Computed values

| Crystal | Symmetry | Case | Functional | Calculated least direct gap [eV] | experiment |
|---|---|---|---|---|---|
| double perovskite Cs2NaFeCl6 | Fm-3m | on the r2SCAN+U+rVV10 structure | PBE0 | 3.87 | optical gap = 2.1 eV (roughly, at room temperature, by optical absorption and photoluminescence, on a single crystal) |
| tetragonal FeSe | - | - | r2SCANh | 1.54 | - |